Simulation summary

| crystal | space group | functional | remark | result | measured |
|---|---|---|---|---|---|
| cubic Cu$_4$MnS$_4$ | P$\bar{4}$3m, cubic | DFT (r2SCAN) | - | highest magnetic moment on any atom 3.75 μ_B; J$_s$ 0.23 T; magnitude of the spin polarization at the Fermi level 89 %; magnetic energy difference ΔE = E$_{other}$ − E$_{FM}$ (lowest-energy other order) 13 meV per magnetic atom | - |
| Zr5As2Te4 | C2/m | r²SCAN+rVV10 | the magnetic order is undecided | highest magnetic moment on any atom 0.17 μ_B; J$_s$ 0.02 T; magnitude of the spin polarization at the Fermi level 8 %; magnetic energy difference ΔE = E$_{other}$ − E$_{FM}$ (lowest-energy other order) 2 meV per magnetic atom | - |
| monoclinic CoGe$_2$Zr$_2$ | C2/m, monoclinic | DFT (r2SCAN) | - | highest magnetic moment on any atom 1.08 μ_B; J$_s$ 0.00 T; magnitude of the spin polarization at the Fermi level 0.00 %; magnetic energy difference ΔE = E$_{other}$ − E$_{FM}$ (lowest-energy other order) -17 meV per magnetic atom | - |
| orthorhombic Cs$_2$F$_6$V | Cmcm, orthorhombic | r²SCAN+U | the magnetic order is undecided | highest magnetic moment on any atom 0.76 μ_B; J$_s$ 0.07 T; magnetic energy difference ΔE = E$_{other}$ − E$_{FM}$ (lowest-energy other order) 0.0 meV per magnetic atom | - |
| monoclinic Eu$_3$P$_6$Si$_4$ | P2$_1$/m, monoclinic | DFT (r2SCAN) | the magnetic order is undecided | highest magnetic moment on any atom 6.86 μ_B; J$_s$ 0.86 T; magnitude of the spin polarization at the Fermi level 81 %; magnetic energy difference ΔE = E$_{other}$ − E$_{FM}$ (lowest-energy other order) 2 meV per magnetic atom | - |
| monoclinic CaO$_6$V$_4$ | P2$_1$/m, monoclinic | r²SCAN+U | - | highest magnetic moment on any atom 1.77 μ_B; J$_s$ 0.00 T; magnetic energy difference ΔE = E$_{other}$ − E$_{FM}$ (lowest-energy other order) -138 meV per magnetic atom | - |
| monoclinic CoGe$_2$MgO$_6$ | C2/c, monoclinic | r²SCAN+U | - | highest magnetic moment on any atom 2.61 μ_B; J$_s$ 0.00 T; magnetic energy difference ΔE = E$_{other}$ − E$_{FM}$ (lowest-energy other order) -2 meV per magnetic atom | - |
| Cr23C6-type B$_6$Ni$_{23}$ | - | DFT (r2SCAN) | - | highest magnetic moment on any atom 1.03 μ_B; J$_s$ 0.00 T; magnitude of the spin polarization at the Fermi level 0.00 %; magnetic energy difference ΔE = E$_{other}$ − E$_{FM}$ (lowest-energy other order) -18 meV per magnetic atom | - |
| monoclinic La$_2$LiO$_6$Ru | P2$_1$/c, monoclinic | r²SCAN+rVV10 | - | highest magnetic moment on any atom 1.54 μ_B; J$_s$ 0.00 T; magnetic energy difference ΔE = E$_{other}$ − E$_{FM}$ (lowest-energy other order) -21 meV per magnetic atom | ordered moment = 2.2 μB (powder, for Ru, neutron diffraction) |
| monoclinic CaMn$_{16}$O$_{32}$ | Pm, monoclinic | r²SCAN+U | - | highest magnetic moment on any atom 3.25 μ_B; J$_s$ 0.00 T; magnetic energy difference ΔE = E$_{other}$ − E$_{FM}$ (lowest-energy other order) -6 meV per magnetic atom | - |
| fcc iron | Fm$\bar{3}$m, cubic | DFT (r2SCAN) | - | highest magnetic moment on any atom 2.93 μ_B; J$_s$ 2.70 T; magnitude of the spin polarization at the Fermi level 65.4 %; magnetic energy difference ΔE = E$_{other}$ − E$_{FM}$ (lowest-energy other order) 296 meV per magnetic atom | ordered moment = 0.7 μB (γ (fcc), for Fe, approximate, metastable γ-Fe at low temperature); Fe (fcc, Fm-3m): saturation moment per atom = 2.5 μB (film, metastable fcc, epitaxial, high-spin, lattice constant 3.65 A) |
| cubic Al$_2$CuS$_4$ | Fd$\bar{3}$m, cubic | DFT (r2SCAN) | the magnetic order is undecided | highest magnetic moment on any atom 0.15 μ_B; J$_s$ 0.00 T; magnitude of the spin polarization at the Fermi level 0.00 %; magnetic energy difference ΔE = E$_{other}$ − E$_{FM}$ (lowest-energy other order) -1 meV per magnetic atom | - |
| monoclinic CoLa$_2$NiO$_6$ | P2$_1$/c, monoclinic | r²SCAN+U | - | highest magnetic moment on any atom 1.54 μ_B; J$_s$ 0.305 T; magnetic energy difference ΔE = E$_{other}$ − E$_{FM}$ (lowest-energy other order) 48 meV per magnetic atom | - |
| triclinic O$_9$YZr$_4$ | P1, triclinic | DFT (r2SCAN) | the magnetic order is undecided | highest magnetic moment on any atom 0.16 μ_B; J$_s$ 0.068 T; magnetic energy difference ΔE = E$_{other}$ − E$_{FM}$ (lowest-energy other order) 0.0 meV per magnetic atom | - |
| rhombohedral Al$_3$Hf$_2$Ni | R$\bar{3}$m, rhombohedral | DFT (r2SCAN) | - | highest magnetic moment on any atom 0.39 μ_B; J$_s$ 0.00 T; magnitude of the spin polarization at the Fermi level 0.00 %; magnetic energy difference ΔE = E$_{other}$ − E$_{FM}$ (lowest-energy other order) -12 meV per magnetic atom | - |
| orthorhombic Co$_2$KSe$_3$ | Cmcm, orthorhombic | DFT (r2SCAN) | - | highest magnetic moment on any atom 2.15 μ_B; J$_s$ 0.00 T; magnitude of the spin polarization at the Fermi level 0.00 %; magnetic energy difference ΔE = E$_{other}$ − E$_{FM}$ (lowest-energy other order) -109 meV per magnetic atom | - |